First-principles data

Task: estimate the PW91 result for TaNbS₅ in No. 38.
Answer: theoretical band-gap energy 0.0 eV

Task: estimate the DFT-PBE result for Ag₂Pb₃ in No. 164 (at the lattice parameters of Ag₂Sn₃).
Answer: theoretical band-gap energy 0.0 eV

Task: estimate the DFT-HSE06 result for LaTiAl₂O₆ in No. 155 (at the lattice parameters of LaYAl₂O₆).
Answer: theoretical band-gap energy 0.0 eV

Q: What does DFT (LDA) give for ordered W₀.₅Mo₀.₅Se₁.₇₅Te₀.₂₅ in No. 6 (-1% (001) biaxial strain)?
A: The theoretical band-gap energy is 0.7 eV.

Task: estimate the PBE+D4 result for In₃P₂Sb in No. 119 (under an applied pressure of 4.5 GPa).
Answer: theoretical band-gap energy 0.2 eV

Task: estimate the HSE06@PBE result for Ge₂SiN₄ in No. 11 (+3% (001) biaxial strain).
Answer: theoretical band-gap energy 4.1 eV

Q: What does revPBE+D3(BJ) give for In₅N₂Sb₃ in No. 119 (under biaxial strain of +1.6% in the (001) plane, other dimensions fixed)?
A: The theoretical band-gap energy is 0.0 eV.

Task: estimate the DFT-HSE06 result for SnPt2S6 in P-3m1.
Answer: theoretical band-gap energy 0.8 eV

When unstrained CsCdBr3 (P63/mmc) is measured, the optical gap is 4.1 eV (experimental value quoted from earlier work).
Q: What does DFT-PBE give for hexagonal cesium cadmium bromide (under +5.4% shear between [11-20] and [1-100])?
A: The theoretical band-gap energy is 2.9 eV.

Task: estimate the DFT-PBEsol result for Mo₄Cr₄CN₇ in No. 156 (+2.4% (0001) biaxial strain) (remark: doubtful).
Answer: theoretical band-gap energy 0.0 eV

Task: estimate the DFT-r2SCAN result for NaAg₂PS₄ in No. 112.
Answer: theoretical band-gap energy 1.8 eV

Task: estimate the DFT-PBEsol result for ordered Ba₀.₅Sr₀.₅HfO₃ in No. 123.
Answer: theoretical band-gap energy 3.6 eV

Task: estimate the PBE0@PBE result for HfSn₂GeO₈ in No. 47 (-1.6% (100) biaxial strain).
Answer: theoretical band-gap energy 3.9 eV

Q: What does LDA (VWN) give for an ultrathin sheet of tin disulfide?
A: The theoretical band-gap energy is 1.4 eV.

Q: What does GFN1-xTB (tight binding) give for PbSi₄C₅ in No. 160 (under uniaxial strain of +0.5% in the [0001] direction)?
A: The theoretical band-gap energy is 1.3 eV.

In the lab, unstrained SiC (3C, F-43m) shows a band gap of 2.2 eV (bulk).
Task: estimate the HSE06@PBE result for 3C-SiC in F-43m (-1.5% uniaxial strain along [001]).
Answer: theoretical band-gap energy 2.1 eV

Q: What does HSE06@PBE give for GaAlSb2 in Cm (+1.5% uniaxial strain along [010])?
A: The theoretical band-gap energy is 1.0 eV.

Q: What does DFT-PBE give for PbBi in No. 12 (under uniaxial strain of +1% in the [100] direction)?
A: The theoretical band-gap energy is 0.0 eV.

Task: estimate the DFT-HSE06 result for Ba3ZrTi2O9 in P4/mmm.
Answer: theoretical band-gap energy 3.2 eV

Task: estimate the HSE06@PBE result for CaSnCl4 in P4/nmm (at 1 GPa).
Answer: theoretical band-gap energy 3.7 eV

Q: What does DFT-PBEsol give for La₂FeAlO₆ in No. 148 (+0.5% (0001) biaxial strain)?
A: The theoretical band-gap energy is 0.0 eV.

Q: What does DFT-PBEsol give for ordered NaMg₀.₅Zn₀.₅ in No. 194 (at the lattice parameters of Na₂MgCd)?
A: The theoretical band-gap energy is 0.0 eV.

Task: estimate the PBE+D3(BJ) result for GaSbP₂ in No. 156.
Answer: theoretical band-gap energy 0.0 eV

Q: What does WC give for PdPtTe₂ in No. 47 (+3% strain along [001], no Poisson relaxation)?
A: The theoretical band-gap energy is 0.0 eV.

Q: What does DFT-PBEsol give for WMo3Se8 in Imm2?
A: The theoretical band-gap energy is 0.8 eV.

Q: What does DFT-r2SCAN give for Ba2H3NS6 in P-62m?
A: The theoretical band-gap energy is 0.8 eV.

Q: What does BLYP give for Al₃B₅N₈ in No. 5?
A: The theoretical band-gap energy is 3.0 eV.

Q: What does WC give for an ultrathin sheet of BiAsS₃?
A: The theoretical band-gap energy is 1.3 eV.

Q: What does HSE06+D3(BJ)-ATM+SOC give for ordered Cd₀.₅Mg₀.₅S₀.₅Se₀.₅ in No. 25?
A: The theoretical band-gap energy is 2.6 eV.

Experimentally, KI (rocksalt, Fm-3m) has a band gap of 6.0 eV.
Q: What does DFT-PBE give for KI in Pm-3m?
A: The theoretical band-gap energy is 3.3 eV.

Q: What does DFT-PBE give for TaNbMo2 in P2/m (+3.6% uniaxial strain along [100])?
A: The theoretical band-gap energy is 0.0 eV.

Q: What does HSE06@PBE give for ordered In₀.₂₅Ga₀.₂₅Al₀.₅Sb in No. 115 (under uniaxial strain of +2% in the [110] direction)?
A: The theoretical band-gap energy is 0.8 eV.